Computed values

AlCuTi4 (P4/mmm, #123)
functional: PET-OMat-S (machine-learned potential)
volume: 16 Å³/atom

Ta3ZrGe2 (Fmm2, #42)
functional: PET-OMAD-S (machine-learned potential)
volume: 17 Å³/atom

InRuZrSc (P4mm, #99)
functional: r²SCAN
volume: 20 Å³/atom

CaIrO3-type magnesium metasilicate
functional: r²SCAN
volume: 8 Å³/atom
lab value: MgSiO3 (Pbca): volume = 10.39 Å³/atom (diffraction)

SrAg2Al3 (P6/mmm)
functional: PBEsol
volume: 20 Å³/atom

Cu6Co3TiZr2 (Cmmm, #65)
functional: PBEsol
volume: 13 Å³/atom

In2GaP2As (I4mm)
functional: PBEsol
volume: 20 Å³/atom

IrMn2Cr (Fm-3m, #225)
functional: PBEsol
remark: doubtful
volume: 13 Å³/atom

Co2Rh3Mo (P-6m2, #187)
functional: r²SCAN
volume: 13 Å³/atom

CdI2-type SiS2 (P-3m1), at 8 GPa
functional: MACE-MPA-0+D3(BJ) (machine-learned potential)
volume: 16 Å³/atom
lab value: SiS2 (I-42d) at ambient pressure: volume = 21.34 Å³/atom (diffraction)

AgW2 (Fmmm, #69)
functional: EAM (force field)
volume: 17 Å³/atom

Tl-2212 (Tl2Cu2CaBa2O8)
functional: PBEsol
volume: 14 Å³/atom
lab value: volume = 14.52 Å³/atom (diffraction)

GaFeMo (I4mm, #107)
functional: PET-OMat-S (machine-learned potential)
volume: 13 Å³/atom

potassium hexaiodotellurate (R-3, #148)
functional: PET-MAD-S 1.6+D3(BJ) (machine-learned potential)
volume: 42 Å³/atom

NbZrSi2As2 (P4mm, #99)
functional: PBEsol
volume: 17 Å³/atom

Pd9MoTa2 (P4/mmm, #123), +1.2% biaxial strain in the (001) plane
functional: EAM (force field)
volume: 16 Å³/atom